Calculated properties

GeSnO4 in F-43m | PBE | compression modulus: 89 GPa
beta-molybdenum disilicide in P6222, uniaxial strain ε = +2.4% along [1-100] | PET-OMAD-S (machine-learned potential) | lowest zone-centre optic mode frequency (negative when imaginary): 180.9 cm-1
Ti2TaW3 in P3m1, -0.8% biaxial strain in the (0001) plane | rVV10 | atomic volume: 16.6 Å3/atom
WC-type niobium mononitride, (0001)-plane biaxial strain: +1.5% | rev-vdW-DF2 | calculated band gap: 0.00 eV [lab value: unstrained NbN (Fm-3m): band gap 0 eV (a metal, no gap)]
FeNiB2 in Pmc21, (001)-plane biaxial strain: +0.75% | PBEsol | distance from nickel to the furthest atom in its first coordination sphere: 2.151 Å | lattice strain perpendicular to the (001) planes: -0.753 %
SnSb2Te4, sheet, +1.5% in-plane biaxial strain | revPBE+D3 | harmonic mean of the directional hole effective masses: 0.536 m_0
Ga3AlN4 in Cm | SevenNet-0 (machine-learned potential) | atomic volume: 11.4 Å3/atom
Mn3Ag2Cu in P3m1 | PET-OMat-S (machine-learned potential) | Hill shear modulus: 36.13 GPa | Hill-averaged Young's modulus: 94.81 GPa | second-order elastic constant C11: 129.2 GPa | second-order elastic constant C12: 52.90 GPa | second-order elastic constant C13: 58.02 GPa | second-order elastic constant C33: 167.7 GPa
NbMoN2 in P-3m1, (10-10)-plane biaxial strain: +1.2% | PBE | atomic volume: 10.6 Å3/atom
antiperovskite Ca3NBi in Pm-3m | HSEsol | calculated band gap: 1.00 eV
CuTe2I in P21/c | PBE+D3(BJ) (remark: doubtful: it relaxed to a cell whose proportions differ from the given one's by over 8%) | average electron effective mass: 0.47 m_0
NiY2SnS6 in P-6m2 | PET-OMat-S (machine-learned potential) | atomic volume: 23.5 Å3/atom
ScGaAl2N4 in Cm, uniaxial strain ε = -1.5% along [010] | PBEsol | atomic volume: 11.5 Å3/atom
Pd8In3Sn in P-6m2 | LAK | atomic volume: 18.0 Å3/atom
HfTiZr2O8 in I-42m, +2% biaxial strain in the (100) plane | PET-OMAD-S+D3(BJ) (machine-learned potential) | strain energy Es: 9.779 meV/atom | mean in-plane stress σ∥ (positive = tensile): 6.938 GPa
HfPtSe4 in P2/m, +1% biaxial strain in the (100) plane | PBE+D3(BJ) | atomic volume: 22.6 Å3/atom